Computed values

| Formula | Space group | Case | Method | Remark | Result | observed |
|---|---|---|---|---|---|---|
| ordered Mg0.5Zn0.5F2 | Cmmm | - | PBE+D3(BJ) | - | theoretical Eg 4.9 eV | - |
| Cs2KInI6 | Fm-3m | (001) plane strained biaxially by +1.2% | GGA-PBE | - | theoretical Eg 1.1 eV | - |
| Ti3Si | P4_2/n | - | r²SCAN+SOC | doubtful: it includes the strain energy of another functional's geometry | E_form -0.5 eV per atom | - |
| TaWN2 | P3m1 | +1.6% biaxial strain in (0001), no Poisson relaxation | GGA-PBE | - | ⟨dNN⟩ 1.993 Å; minimum distance from W to its nearest neighbors 1.978 Å; d_max from W to its first coordination shell 2.123 Å | - |
| YTiZr2 | P3m1 | (0001) plane strained biaxially by -0.5% | GGA-PBE | - | theoretical Eg 0.0 eV | - |
| Ca2ZnO3 | Immm | (001) plane strained biaxially by +1.2% | HSE06@PBE | - | theoretical Eg 4.1 eV | - |
| BaTiO3 | Amm2 | +0.75% uniaxial strain along [001] | HSE06 hybrid DFT | - | theoretical minimum direct band gap 3.995 eV | unstrained BaTiO3 (tetragonal, P4mm): smallest direct gap = 3.13 eV (single crystal, 298 K, from k^2 extrapolation, optical absorption edge) |
| rock-salt LiBr | Fm-3m | at 0.5 GPa | HSE06 hybrid DFT | - | theoretical Eg 6.3 eV | LiBr (rock salt, Fm-3m) at ambient pressure: band gap = 7.6 eV (mostly low-temperature values) |
| rock-salt AlSb | Fm-3m | - | PET-OMat-S (machine-learned potential) | - | energy relative to zinc blende 222.7 meV atom⁻¹ | - |
| FeCrO4 | - | 2D sheet, in-plane uniaxial ε = +3%, ⊥ shortest lattice translation, other dimensions kept constant | GGA-PBE | - | work function 7.0 eV | - |
| alpha-Ti | P6_3/mmc | uniaxial strain ∥ [11-20]: +1.5% | GFN1-xTB (tight binding) | - | volume 18 Å³ per atom | unstrained Ti (P63/mmc): volume = 17.66 Å³/atom (diffraction) |
| ordered W0.5Mo0.5Se2 | Pmma | +2% biaxial strain in (100), no Poisson relaxation | PBE+D3(BJ) | - | theoretical Eg 0.7 eV | W0.5Mo0.5Se2 (monolayer, P63/mmc): optical gap = 1.57 eV (monolayer, 300 K, photoluminescence) |
| Cs3RbClI3 | R-3m | +2% biaxial strain in (10-10), no Poisson relaxation | MACE-MPA-0 (machine-learned potential) | - | energy relative to the unstrained structure 2.760 meV atom⁻¹; average of the two in-plane principal stresses (tension taken as positive) 0.452 GPa | - |
| MgCl2 | P63/mmc | - | GW (G0W0 from PBE) | - | theoretical minimum direct band gap 6.804 eV | MgCl2 (R-3m): band gap = 9.2 eV |
| ordered Hf0.2Zr0.8O2 | I4/m | (001) plane strained biaxially by +1.5% | HSE06@PBE | - | theoretical Eg 5.1 eV | - |
| CaCd2P2 | P-3m1 | - | r2SCAN meta-GGA | - | theoretical Eg 1.3 eV | band gap = 1.58 eV (powder, photoluminescence) |
| C15 HfNi2 | - | - | AM05 | - | D(E) averaged from about 0.2 eV below to about 0.2 eV above EF 0.633 states/eV per atom | - |
| FeMnLiNi | Pmmm | - | GGA-PBE | - | theoretical Eg 0.0 eV | - |
| ordered Hf0.2Zr0.8N | R-3m | - | GGA-PBE | - | lattice parameter a 3.241 Å; unit-cell edge length c 39.72 Å; calculated density 8.456 g/cm³; ⟨dNN⟩ 2.280 Å; minimum distance from Zr to its nearest neighbors 2.288 Å; d_max from Zr to its first coordination shell 2.328 Å | - |
| half-Heusler YPtSb | - | (001) plane strained biaxially by +1% | GGA-PBE | without LO-TO splitting | maximum zone-center phonon frequency (no LO-TO splitting) 175 1/cm | - |
| TaHfCN | Pmm2 | - | GGA-PBEsol | - | D(E) averaged from about 0.2 eV below to about 0.2 eV above EF 0.623 states/eV per atom | - |
| GeSn2Cu3O6 | Pmm2 | 6 GPa | PBE+D3(BJ) | - | lattice parameter a 3.158 Å; cell parameter along the b axis 10.97 Å; unit-cell edge length c 4.289 Å; calculated density 6.671 g/cm³; ⟨dNN⟩ 1.967 Å; mean Cu-site bond distance (CN = 4) 1.974 Å | - |
| CuGaSSe | Cc | 8 GPa | GGA-PBE | - | directionally averaged hole effective mass (harmonic mean) 0.290 m0 | - |
| Ga4NAs3 | Cmmm | 12 GPa | GGA-PBE | - | volume 15 Å³ per atom | - |
| ordered HgSe0.5Te0.5 | R3m | +3% biaxial strain in (10-10), no Poisson relaxation | MACE-MPA-0+D3(BJ) (machine-learned potential) | - | energy relative to the unstrained structure 16.07 meV atom⁻¹; average of the two in-plane principal stresses (tension taken as positive) 2.508 GPa | - |
| W3MoS2Se6 | P3m1 | uniaxial strain ∥ [11-20]: +1.2% | HSE06@PBE | - | theoretical Eg 1.1 eV | - |
| Li2ScTa | Pmm2 | - | GGA-PBE | - | mean Fermi velocity ⟨vF⟩ 3.380 10⁵ m/s | - |
| LaNiBN | P4/nmm | (110) plane strained biaxially by +0.8% | CHGNet 0.3.0 (machine-learned potential) | - | volume 13 Å³ per atom | unstrained LaNiBN (P4/nmm): volume = 13.29 Å³/atom (diffraction) |
| TaNb2Ru3 | P4/mmm | -3.6% biaxial strain in the (100) plane, other dimensions held | GGA-PBE | - | D(E) averaged from about 0.2 eV below to about 0.2 eV above EF 1.002 states/eV per atom; energy relative to the unstrained structure 75.44 meV atom⁻¹; average of the two in-plane principal stresses (tension taken as positive) -22.16 GPa | - |
| WMoCo6 | P-6m2 | - | vdW-DF2 | doubtful: it includes the strain energy of another functional's geometry | E_form 0.0 eV per atom | - |
| delafossite PdCoO2 | - | - | GGA-PBE | - | volume 11 Å³ per atom | - |
| hcp Ru | P63/mmc | +1% biaxial strain in the (0001) plane | GFN1-xTB (tight binding) | without LO-TO splitting | maximum zone-center phonon frequency (no LO-TO splitting) 202 1/cm | - |